Calculated properties

According to GGA-PBEsol, Fe2NiGa in F-43m has a V/N of 11.4 Å3/atom. As measured, Fe2NiGa (Fm-3m) has a volume of 12.07 Å³/atom (diffraction).

According to PET-OMat-S (machine-learned potential), AlGaS3 in R3c has a V/N of 18.1 Å3/atom.

At the r²SCAN level, Nb2HfC3 in P-3m1 shows a V/N of 11.6 Å3/atom.

According to r²SCAN, L12 Pt3Ti in Pm-3m has a V/N of 15.1 Å3/atom. As measured, Pt3Ti (Pm-3m) has a volume of 14.80 Å³/atom (diffraction).

According to SevenNet-0 (machine-learned potential), Ga2AlCuNiIr in I4mm (remark: doubtful: it relaxed to a cell whose proportions differ from the given one's by over 8%) has a V/N of 13.5 Å3/atom.

At the GGA-PBEsol level, CsKC2N10O4 in P1 shows a V/N of 15.5 Å3/atom.

At the GGA-PBEsol level, Pt2PdSb2 in R-3m shows a V/N of 19.5 Å3/atom.

At the PET-MAD-S 1.6 (machine-learned potential) level, Cd6Sr2RaAs6 in P-31m shows a V/N of 27.1 Å3/atom.

At the r²SCAN level, ε-Ti2N shows a V/N of 12.3 Å3/atom. As measured, it has a volume of 12.37 Å³/atom (diffraction).

According to r²SCAN, Cr16Mo3VNb4 in P-43m has a V/N of 13.2 Å3/atom.

At the r²SCAN level, YInSe3 in P21/m shows a V/N of 31.0 Å3/atom.

According to r²SCAN, Ni3CuScLa in P3m1 has a V/N of 17.1 Å3/atom.

According to r²SCAN, Ni7As2Te in I4/mmm has a V/N of 13.1 Å3/atom.

At the GGA-PBEsol level, MgSr5 in R32 shows a V/N of 46.4 Å3/atom.

According to DFT-LDA, K4OBr2 in I4/mmm has a V/N of 28.5 Å3/atom. As measured, it has a volume of 31.25 Å³/atom (diffraction).

According to GGA-PBEsol, KBaHgSb in F-43m has a V/N of 34.1 Å3/atom.

According to PET-OMat-S (machine-learned potential), MgIn2CuAl3Ge2 in Amm2 has a V/N of 19.2 Å3/atom.

At the HSE level, Tl2HgBr4 in C2/m shows a V/N of 37.4 Å3/atom.

At the r2SCAN+rVV10 level, Pb2MgS3 in Immm shows a V/N of 23.4 Å3/atom.

According to MACE-MPA-0 (machine-learned potential), Sr4Ni4SbAs3N2 in P1 has a V/N of 19.9 Å3/atom.

At the GGA-PBEsol level, In2CdCu2Se5 in Cm shows a V/N of 24.9 Å3/atom.

According to GGA-PBEsol, Zn3MgSrO5 in Cm has a V/N of 11.3 Å3/atom.

At the r2SCAN+rVV10 level, Cr3RbCs2Se6 in Cm shows a V/N of 25.4 Å3/atom.

At the rev-vdW-DF2 level, SnNbS2Se2 in C2/m shows a V/N of 23.5 Å3/atom.

At the GGA-PBEsol level, Pt2Co3Fe3 in Fmmm shows a V/N of 12.0 Å3/atom.

According to r²SCAN, Ni3IrCo2GeSi5 in Pmm2 has a V/N of 11.9 Å3/atom.

According to GGA-PBEsol, ZrYPSe in R3m has a V/N of 20.7 Å3/atom.

At the r²SCAN level, Ti4TaC5 in I4/m shows a V/N of 10.3 Å3/atom.

At the GGA-PBEsol level, Cr3Si-type SnMo3 shows a V/N of 16.2 Å3/atom.

At the GGA-PBEsol level, CoMgNa2F6 in R3 shows a V/N of 11.8 Å3/atom.

According to PET-MAD-S 1.6 (machine-learned potential), SnGa2Au2 in P63/mmc has a V/N of 20.5 Å3/atom.

According to PET-OMat-S+D3(BJ) (machine-learned potential), HgZn5Se6 in P1 has a V/N of 21.3 Å3/atom.